Calculated properties

Crystal, Symmetry, Case, Theory, Remark, V/N [Å3/atom], expt.
IrRu, C2/m, -, HSEsol+SOC, -, 13.4, -
BaLaCuS4, I4mm, -, r2SCAN meta-GGA, -, 22.5, -
PtMn, Pm-3m, -, PET-OMat-S (machine-learned potential), not the ground state, 15.2, PtMn (P4/mmm): volume 14.66 Å³/atom (diffraction)
B1 CdO, -, +1.6% (001) biaxial strain, DFT (PBEsol), -, 13.3, unstrained CdO (Fm-3m): volume 12.94 Å³/atom (diffraction)
MgRhZn, Amm2, -, HSE06 hybrid DFT, -, 14.7, -
ReGa, P213, -, DFT (PBEsol), -, 14.4, -
CePdGa6, P4/mmm, -, SevenNet-l3i5 (machine-learned potential), -, 19.2, -
AlBNP, P3m1, -, DFT (PBEsol), -, 11.4, -
Ca4PBiBr2, P2/m, -, MS-B86bl, -, 31.7, -
LaPd4Zn, Cmmm, -1.5% (100) biaxial strain, TM, -, 17.5, -
Ta4W4TiRu, P-1, -, MS-PBEl, -, 16.3, -
PbSn4SeTe4, I4/mmm, -, DFT (PBEsol), -, 30.5, -